Simulation summary

| formula | space group | case | functional | remark | volume [Å³ per atom] | measured |
|---|---|---|---|---|---|---|
| tin tantalum molybdenum sulfide SnTaMoS6 | #156 | under 3 GPa pressure | r²SCAN+rVV10 | - | 18.9 | - |
| lanthanum tantalum silicide LaTa2Si2 | #139 | - | rMS-RPBEl | - | 19.8 | - |
| Au3In3S3Te2Se | #8 | - | hybrid DFT (HSE06) | doubtful: this method may have relaxed the cell to another structure than the given one | 29.8 | - |
| ferroelectric thiourea (CH4N2S) | - | under 1 GPa pressure | rVV10 | - | 10.0 | - |
| yttrium indium tantalum oxide YInTa2O8 | #3 | - | DFT-PBEsol | - | 12.4 | - |
| PbCd3SeTe3 | #160 | - | DFT (r2SCAN) | - | 36.5 | - |
| intermetallic Y4Pt3Ga | #25 | -1% (001) biaxial strain | hybrid DFT (HSE06) | - | 22.3 | - |
| CS2 | #62 | under 2 GPa pressure | DFT (LDA) | - | 19.5 | - |
| Sc3Pd2In4 | P-6 | - | DFT-PBEsol | - | 19.9 | - |
| Cd7S5SeTe | R3m | - | DFT-PBEsol | - | 21.1 | - |
| L12 Pt3Sn | - | +1% uniaxial deformation along [111] | DFT (r2SCAN) | - | 16.4 | unstrained Pt3Sn (Pm-3m): volume = 16.00 Å³/atom (diffraction) |
| silver copper aluminum telluride Ag3CuAl4Te8 | #81 | - | PET-OMat-S+D3(BJ) (machine-learned potential) | - | 29.2 | - |
| intermetallic MgZrPd | #189 | - | DFT (LDA) | - | 18.0 | - |
| Sc3Co2Ag3 | P-62m | - | SevenNet-l3i5 (machine-learned potential) | - | 17.6 | - |
| ScGe2 | Cmcm | -2.4% biaxial strain in the (001) plane | hybrid DFT (HSE06) | - | 17.6 | - |
| intermetallic Mn7Co | #166 | - | DFT (r2SCAN) | doubtful | 14.8 | - |
| Fe3Cu | P63/mmc | - | DFT (LDA) | - | 10.2 | - |
| tungsten phosphide WP2 | #140 | - | SevenNet-l3i5 (machine-learned potential) | - | 14.6 | WP2 (Cmc21): volume = 14.64 Å³/atom (diffraction) |
| CO2 | Pbcn | at 4.5 GPa | rVV10 | - | 11.4 | CO2 (Pa-3) at ambient pressure: volume = 14.82 Å³/atom (150 K, diffraction) |
| Ti2Cu3 | I4/mmm | - | SevenNet-l3i5 (machine-learned potential) | - | 13.9 | volume = 13.77 Å³/atom (diffraction) |
| intermetallic Mn14FeCo | #123 | - | MEAM (force field) | - | 12.3 | - |
| intermetallic TiFe2Sn | #123 | - | MACE-MPA-0 (machine-learned potential) | - | 14.1 | TiFe2Sn (Fm-3m): volume = 14.01 Å³/atom (diffraction) |
| intermetallic VAg4 | #12 | - | DFT-PBEsol | - | 16.3 | - |
| Ti2MnRh2CoAl2 | P-4m2 | - | HISS | - | 12.9 | - |
| Fe3AlB4 | Pmmm | - | DFT-PBEsol | - | 8.2 | - |
| intermetallic Sr2Zn2InGa5 | #5 | - | PET-OMat-S (machine-learned potential) | - | 22.3 | - |
| TiSi3NbC5 | #156 | - | GAM | - | 11.6 | - |
| RuNiAl2 | P4/mmm | +3% biaxial strain in the (100) plane | DFT (r2SCAN) | - | 13.0 | - |
| CaNiPt3S5O3 | #8 | - | PET-OMat-S (machine-learned potential) | not the ground state | 19.4 | - |
| indium gallium aluminum nitride In2GaAlN4 | #38 | +1% uniaxial deformation along [100] | GFN1-xTB (tight binding) | - | 14.7 | - |
| barium iridium platinum oxide BaIrPtO6 | #149 | - | DFT (r2SCAN) | - | 15.4 | - |
| In2HfSiO7 | #8 | +0.8% uniaxial deformation along [001] | PET-OMAD-S (machine-learned potential) | - | 13.5 | - |